With r2SCAN meta-GGA, we obtain for ordered Zn0.75Cd0.25 [R-3m, rhombohedral] (on the lattice of Zn3In) a density of states N(E) averaged over approximately E_F ± 0.2 eV of 0.332 states/eV per atom, a directionally averaged bare plasma frequency of 10.32 eV, an in-plane Drude plasma frequency of 10.84 eV, a Drude plasma energy ħω_p along the c axis of 9.218 eV, a product of resistivity and electron mean free path, averaged over directions of 7.146 10⁻¹⁶ Ω m² and a product of resistivity and electron mean free path in the ab plane of 6.562 10⁻¹⁶ Ω m².
With HSE06 hybrid DFT, we obtain for YPd4CuGa2 [P4/mmm, tetragonal] a density of states N(E) averaged over approximately E_F ± 0.2 eV of 0.403 states/eV per atom.
With DFT-LDA, we obtain for FePtCu2 [P4mm, tetragonal] a density of states N(E) averaged over approximately E_F ± 0.2 eV of 0.672 states/eV per atom, an average v_F of 4.125 10⁵ m/s, a spin polarization near the Fermi level of -42.87 % and a largest local magnetic moment (spin contribution) of 2.624 μ_B.
Calculations on MnIr2 [Cmmm, orthorhombic] with PBEsol+SOC yield a density of states N(E) averaged over approximately E_F ± 0.2 eV of 0.953 states/eV per atom, a largest local magnetic moment (spin contribution) of 2.717 μ_B and a largest single-atom μ_orb (magnitude) of 0.122 μ_B.
Calculations on Hf2V3Pt [R-3m, rhombohedral] (+1.5% uniaxial strain along [0001]) with r2SCAN meta-GGA yield a density of states N(E) averaged over approximately E_F ± 0.2 eV of 0.755 states/eV per atom, an energy relative to the unstrained structure of 2.455 meV per atom and a stress along the uniaxial loading direction (positive for tension) of 3.467 GPa.
With r2SCAN+D3(BJ), we obtain for antiperovskite Sc3InN [Pm-3m] (-3% uniaxial strain along [111]) a density of states N(E) averaged over approximately E_F ± 0.2 eV of 0.453 states/eV per atom, an energy relative to the unstrained structure of 11.41 meV per atom and a stress along the uniaxial loading direction (positive for tension) of -7.091 GPa.
Calculations on Ti3Mo2 [R-3m, rhombohedral] (+2% biaxial strain in the (0001) plane, other dimensions held) with LDA (VWN) yield a density of states N(E) averaged over approximately E_F ± 0.2 eV of 1.319 states/eV per atom.
Calculations on SrZn2In [F-43m, cubic] (on the lattice of SrMg2In) with DFT (PBEsol) yield a density of states N(E) averaged over approximately E_F ± 0.2 eV of 0.491 states/eV per atom, a directionally averaged bare plasma frequency of 6.001 eV and a product of resistivity and electron mean free path, averaged over directions of 12.79 10⁻¹⁶ Ω m².
Calculations on La2CuAgGe2 [P-6m2] with vdW-DF-cx yield a density of states N(E) averaged over approximately E_F ± 0.2 eV of 0.348 states/eV per atom.
Calculations on V5Cu [Cmmm, orthorhombic] with DFT (PBEsol) yield a density of states N(E) averaged over approximately E_F ± 0.2 eV of 1.034 states/eV per atom.
With DFT-LDA, we obtain for Si2S3 [R-3m, rhombohedral] a density of states N(E) averaged over approximately E_F ± 0.2 eV of 0.208 states/eV per atom.
With vdW-DF2, we obtain for SrLaGa4 [I-4m2, tetragonal] a density of states N(E) averaged over approximately E_F ± 0.2 eV of 0.813 states/eV per atom.
With MS-B86bl, we obtain for LaYPt2 [Amm2, orthorhombic] (+1.6% biaxial strain in the (001) plane) a density of states N(E) averaged over approximately E_F ± 0.2 eV of 0.657 states/eV per atom, an average v_F of 4.699 10⁵ m/s, an energy relative to the unstrained structure of 4.344 meV per atom and an average in-plane stress (σ_xx + σ_yy)/2 (tensile > 0) of 1.843 GPa.
Calculations on CdLa2VO6 [R-3] (on the lattice of MgLa2VO6) with DFT (PBEsol) yield a density of states N(E) averaged over approximately E_F ± 0.2 eV of 0.479 states/eV per atom, a spin polarization near the Fermi level of 100 % and a largest local magnetic moment (spin contribution) of 0.752 μ_B.
Calculations on NiSn4 [I4/mmm, tetragonal] (-1.2% biaxial strain in the (001) plane) with r2SCAN meta-GGA yield a density of states N(E) averaged over approximately E_F ± 0.2 eV of 0.440 states/eV per atom and an average in-plane stress (σ_xx + σ_yy)/2 (tensile > 0) of -2.061 GPa.
Calculations on ordered MoSe0.5Te1.5 [Pm, monoclinic] (+3% uniaxial strain along [100], other dimensions held) with rVV10 yield a density of states N(E) averaged over approximately E_F ± 0.2 eV of 0.408 states/eV per atom, an energy relative to the unstrained structure of 9.507 meV per atom and a stress along the uniaxial loading direction (positive for tension) of 3.694 GPa.
With PBEsol+SOC, we obtain for TiHfZr2 [P4/mmm] a density of states N(E) averaged over approximately E_F ± 0.2 eV of 1.573 states/eV per atom and an average v_F of 3.736 10⁵ m/s.
Calculations on Ca3AlN3 [P4/mmm, tetragonal] (+2% uniaxial strain along [001], other dimensions held) with r2SCAN meta-GGA yield a density of states N(E) averaged over approximately E_F ± 0.2 eV of 0.237 states/eV per atom, an energy relative to the unstrained structure of 2.971 meV per atom and a stress along the uniaxial loading direction (positive for tension) of 2.871 GPa.
Calculations on Ru3Al [Fm-3m, cubic] (on the lattice of Fe3Al) with PBEsol+SOC yield a density of states N(E) averaged over approximately E_F ± 0.2 eV of 1.031 states/eV per atom.
Calculations on Ta4WMoPt2 [Amm2, orthorhombic] with HSE06 hybrid DFT yield a density of states N(E) averaged over approximately E_F ± 0.2 eV of 0.492 states/eV per atom.
Calculations on SnSi2 [I41/amd] (on the lattice of GeSi2) with WC yield a density of states N(E) averaged over approximately E_F ± 0.2 eV of 0.054 states/eV per atom.
With HISS, we obtain for ZrAgGa2 [P4/mmm] (at 1.5 GPa) a density of states N(E) averaged over approximately E_F ± 0.2 eV of 0.254 states/eV per atom and an average v_F of 8.540 10⁵ m/s.
With AM05, we obtain for fct CoPt a density of states N(E) averaged over approximately E_F ± 0.2 eV of 1.127 states/eV per atom, an average v_F of 3.916 10⁵ m/s, a spin polarization near the Fermi level of -62.35 % and a largest local magnetic moment (spin contribution) of 1.796 μ_B. In experiments on it, the ordered moment is 1.7 μB (for Co, on a powder).
With HSE06 hybrid DFT, we obtain for MoSiN2 [P3m1, trigonal] (on the lattice of MoAlN2) a density of states N(E) averaged over approximately E_F ± 0.2 eV of 0.131 states/eV per atom.
With HSE06 hybrid DFT, we obtain for LaTaAs2 [R-3m] a density of states N(E) averaged over approximately E_F ± 0.2 eV of 0.314 states/eV per atom and an average v_F of 4.921 10⁵ m/s.
Calculations on NbWMo4 [P3m1] with BEEF-vdW yield a density of states N(E) averaged over approximately E_F ± 0.2 eV of 0.505 states/eV per atom.
With PBEsol+SOC, we obtain for Co4Al3Sn [P4/mmm, tetragonal] (on the lattice of Co4Al3Ge) a density of states N(E) averaged over approximately E_F ± 0.2 eV of 0.545 states/eV per atom, a largest local magnetic moment (spin contribution) of 0.466 μ_B and a largest single-atom μ_orb (magnitude) of 0.021 μ_B.
Calculations on TaRh [Cmcm, orthorhombic] with r2SCAN meta-GGA yield a density of states N(E) averaged over approximately E_F ± 0.2 eV of 0.661 states/eV per atom, an average v_F of 3.905 10⁵ m/s, a directionally averaged bare plasma frequency of 4.465 eV and a product of resistivity and electron mean free path, averaged over directions of 11.75 10⁻¹⁶ Ω m².
Calculations on CrB-type YGe with WC yield a density of states N(E) averaged over approximately E_F ± 0.2 eV of 0.513 states/eV per atom and an average v_F of 4.492 10⁵ m/s.
With DFT-LDA, we obtain for IrPt2Fe [Pmmm, orthorhombic] (remark: not the ground state) a density of states N(E) averaged over approximately E_F ± 0.2 eV of 1.346 states/eV per atom, an average v_F of 2.671 10⁵ m/s, a spin polarization near the Fermi level of -0.13 % and a largest local magnetic moment (spin contribution) of 2.731 μ_B.
Calculations on ZrPd2P2 [P-3m1, trigonal] with r2SCAN+rVV10 yield a density of states N(E) averaged over approximately E_F ± 0.2 eV of 0.610 states/eV per atom.
Calculations on HfZrNbTe6 [P3m1, trigonal] (+1.6% biaxial strain in the (0001) plane) with DFT-LDA yield a density of states N(E) averaged over approximately E_F ± 0.2 eV of 0.508 states/eV per atom.